TaW₂MoN₄ in #164, -2.4% biaxial strain in the (0001) plane | PBEsol | DOS within ~0.2 eV of E_F: 0.397 states/eV per atom | total energy per atom referenced to zero strain: 29.05 meV/atom | average in-plane normal stress (+ tensile, − compressive): -20.04 GPa
ordered PbS₀.₂₅Se₀.₇₅ in #6, at 6 GPa | rev-vdW-DF2 | theoretical bandgap: 0.52 eV
Fe₆PtNi in #123, -1% biaxial strain in the (001) plane | PBEsol | cell parameter a: 3.858 Å | length of lattice vector c: 6.330 Å | calculated density: 10.38 g/cm^3 | average nearest-neighbor distance: 2.469 Å | min. Fe–1NN distance: 2.442 Å | distance from iron to the furthest atom in its first coordination sphere: 3.165 Å
YCI, sheet, +2.4% biaxial strain in its plane | rSCAN | vacuum work function: 4.55 eV
TiNb₂CN₂ in #44 | PBEsol | distance from niobium to the furthest atom in its first coordination sphere: 2.222 Å
InAl₅As₆ in #156, +3.6% shear strain between [1-100] and [11-20] | GW (G0W0@PBE) | theoretical minimum vertical band gap: 1.761 eV
TiCu in #187, at 7.5 GPa | LDA | cell volume per atom: 12.7 Å3/atom; vs experiment: TiCu (P4/mmm) at ambient pressure: volume = 14.08 Å³/atom (diffraction)
Li2TaOsO6 in R3 | LAK | total magnetic moment per atom: 0.30 μ_B/atom
ordered ZnSe₀.₄Te₀.₆ in #8 | Stillinger-Weber (force field) | bulk elastic modulus: 72 GPa
dolomite-type MgCdC2O6 in R-3, +5.4% shear strain between [1-100] and [0001] | GLLB-SC (remark: doubtful) | harmonic average of the effective mass of holes over crystal directions: 3.200 m0
NaGaSSe in #160 | r2SCAN+D3(BJ) | calculated density: 4.283 g/cm^3 | average nearest-neighbor distance: 2.619 Å | cell parameter a: 3.661 Å | length of lattice vector c: 40.84 Å | average distance from the Na site to its 4 nearest neighbors: 2.894 Å
alpha-molybdenum diboride in #191, +2.25% shear strain between [0001] and [11-20] | SCAN | DOS within ~0.2 eV of E_F: 0.470 states/eV per atom | Fermi-surface average of v_F: 6.767 10⁵ m/s | total energy per atom referenced to zero strain: 1.976 meV/atom | τ: 3.264 GPa
CuCoNi₂ in #187 | PBEsol | formation enthalpy: 0.02 eV per atom
ordered Ge₀.₂₅Si₀.₇₅ in #160, -2% biaxial strain in the (0001) plane | LDA (remark: without LO-TO splitting) | highest optical phonon frequency at Γ: 522 cm^-1; vs experiment: Ge0.25Si0.75 (diamond-type random alloy, Fd-3m): highest zone-centre phonon = 502 cm⁻¹ (film, 300 K, Raman scattering)
CaCu5-type lanthanum pentanickel in #191 | PBE | total magnetic moment per atom: 0.16 μ_B/atom
ZnSiSe3 in Cm, at 0.5 GPa | rVV10 | distance from silicon to the furthest atom in its first coordination sphere: 2.533 Å | volume change: -2.047 %
CuCo₂Ni₃ in #12 | PBE | total magnetic moment per atom: 0.83 μ_B/atom
Ba₂ZrTiO₆ in #123, +2% uniaxial strain along [001] | r2SCAN+rVV10 | cell volume per atom: 13.9 Å3/atom
PbZrCl₆ in #51 | HSE06 | theoretical bandgap: 0.00 eV
MgFeCr₄O₈ in #44 | r2SCAN (remark: doubtful: it includes the strain energy of another functional's geometry) | formation enthalpy: -2.40 eV per atom
BaZrO₂ in #160, -3% uniaxial strain along [0001], other dimensions held | PBEsol | Fermi-surface average of v_F: 1.869 10⁵ m/s
4H-Au in P63/mmc | LDA | DOS within ~0.2 eV of E_F: 0.280 states/eV per atom
zinc-blende CdSe in F-43m, +1.5% uniaxial strain along [001] | PBE | calculated density: 5.315 g/cm^3 | average nearest-neighbor distance: 2.688 Å | min. Cd–1NN distance: 2.688 Å | distance from cadmium to the furthest atom in its first coordination sphere: 2.688 Å | mean transverse strain ε_trans: -0.611 %; vs experiment: unstrained CdSe (zincblende, F-43m): density = 5.74 g/cm³ (300 K)
MgCdNF in #156, at 1.5 GPa | PBEsol | cell parameter a: 3.489 Å | length of lattice vector c: 5.697 Å | calculated density: 4.693 g/cm^3 | average nearest-neighbor distance: 2.036 Å | min. N–1NN distance: 2.053 Å | distance from nitrogen to the furthest atom in its first coordination sphere: 2.057 Å